First-principles data

Within r2SCAN, orthorhombic NiCeGe in Pnma is found to have a mean atomic volume of 18.6 Å3/atom. In experiments on it, the volume is 18.83 Å³/atom (diffraction).

rhombohedral Ga16O23 in R-3m was studied in r2SCAN, where its mean atomic volume equals 10.5 Å3/atom.

Within PBE, trigonal ordered Ba0.25Ca0.75Se in P-3m1 is found to have a mean atomic volume of 28.7 Å3/atom.

tetragonal BiGdRa2O6 in P4/mmm was studied in r2SCAN, where its mean atomic volume equals 16.9 Å3/atom.

tetragonal RhCs4O4 in I4/m was studied in r2SCAN, where its mean atomic volume equals 24.7 Å3/atom.

Pb2PtO6 in Pnnm (no spin) was studied in r2SCAN, where its mean atomic volume equals 15.2 Å3/atom.

Within r2SCAN+rVV10, monoclinic Mn2O3 in C2/m is found to have a mean atomic volume of 10.5 Å3/atom. As measured, Mn2O3 (Ia-3) has a volume of 10.45 Å³/atom (diffraction).

rhombohedral RuBiF6 in R-3 was studied in r2SCAN, where its mean atomic volume equals 15.1 Å3/atom.

rhombohedral SnBiI2 in R-3m was studied in r2SCAN+rVV10, where its mean atomic volume equals 39.8 Å3/atom.

Ca5Cu2S4 in R-3m was studied in r2SCAN, where its mean atomic volume equals 22.3 Å3/atom.

tetragonal Au2BaSe2 in P4_12_12 was studied in r2SCAN+rVV10, where its mean atomic volume equals 28.8 Å3/atom.

Within r2SCAN, Dy2CoTcO6 in P21/m is found to have a mean atomic volume of 11.5 Å3/atom.

Within PBE, cubic HfSc3 in Pm-3m is found to have a mean atomic volume of 23.6 Å3/atom.

orthorhombic ordered Zr0.5Ti0.5O2 in Cmcm (no spin) was studied in r2SCAN+U, where its mean atomic volume equals 13.8 Å3/atom.

Within r2SCAN+U, FeWO4 in P-1 is found to have a mean atomic volume of 12.6 Å3/atom. When FeWO4 (P2/c) is measured, the volume is 11.31 Å³/atom (diffraction).

Within r2SCAN+rVV10, Sr2CuAuAs2 in Pmm2 is found to have a mean atomic volume of 23.4 Å3/atom.